Calculated properties

Task: estimate the r²SCAN+U result for triclinic CaMoO₃ [P1̄].
Answer: largest sphere-integrated spin magnetisation 1.58 μ_B

Q: What does DFT-r2SCAN give for monoclinic Pd₄PtBi₂ [C2/m]?
A: The B0 is 128 GPa.

Q: What does r²SCAN+rVV10 give for 4H-NbSe₂?
A: The intraband plasma frequency is 1.42 eV, the r.m.s. Fermi speed is 2.25 ×10⁵ m/s, the product of electrical resistivity ρ and carrier mean free path λ is 66.7 ×10⁻¹⁶ Ω m², the minimum plasma frequency is 0.93 eV, the largest principal plasma frequency is 1.61 eV and the best-axis ρλ is 50.0 ×10⁻¹⁶ Ω m².
Measurements on NbSe2 (P63/mmc) find a plasma energy of 1.21 eV (along c, from the integrated optical conductivity, on a single crystal).

Q: What does r²SCAN+rVV10 give for Ba8IrPt3 [R-3m]?
A: The mean Bader atomic volume of barium is 43.9 Å³, the mean Bader atomic volume of iridium is 42.9 Å³ and the mean Bader atomic volume of platinum is 43.5 Å³.

Task: estimate the DFT-HSE06 result for NiRe2O8·4H2O [P-1].
Answer: computed minimum vertical gap between the valence and conduction bands 4.84 eV and computed fundamental gap including spin–orbit effects 4.68 eV

Q: What does DFT-r2SCAN give for trigonal PbBiMnO₆ [P3̄1c]?
A: The mean Bader atomic volume of lead is 17.7 Å³, the mean Bader atomic volume of bismuth is 13.0 Å³, the mean Bader atomic volume of manganese is 6.7 Å³ and the mean Bader atomic volume of oxygen is 13.3 Å³.

Task: estimate the DFT-r2SCAN result for cubic Ba₄CuSb₃O₁₂ [Im3̄m].
Answer: R at λ = 450 nm 15 %, R at λ = 550 nm 13 %, R at λ = 633 nm 10 % and R at λ = 650 nm 11 %

Q: What does r²SCAN+rVV10 give for monoclinic C₄H₆B₁₂Cs₂I₁₂N₂ [C2/m]?
A: The hole effective mass at 8 degrees from the crystallographic a direction is 1.8 m_e, the mh* (∥ b) is 3.8 m_e and the hole mass 8° off the ab-plane normal is 12 m_e.

Q: What does DFT-r2SCAN give for Ca2PdCu3Sn4 [P-4m2]?
A: The ⟨q_Bader⟩(Ca) is 1.43 e, the ⟨q_Bader⟩(Pd) is -0.86 e, the ⟨q_Bader⟩(Cu) is -0.44 e and the ⟨q_Bader⟩(Sn) is -0.17 e.

Task: estimate the DFT-r2SCAN result for IrSi3P3 [P1].
Answer: computed bandgap energy 1.13 eV
Measurements on IrSi3P3 (Cm) find a smallest direct gap of 1.8 eV (powder, diffuse reflectance).

Task: estimate the DFT-r2SCAN result for tetragonal PrFe₂Si₂ [I4/mmm].
Answer: volume-specific absorption cross-section σ_abs/V of a small sphere in H₂O (400–700 nm) 16 μm²/μm³ and volume-specific absorption cross-section σ_abs/V of a small sphere in H₂O (700–1350 nm) 7.2 μm²/μm³

Q: What does DFT-r2SCAN give for orthorhombic Ba₃In₁₁ [Immm]?
A: The In–In nearest-neighbor distance is 2.93 Å and the shortest Ba–In distance is 3.60 Å.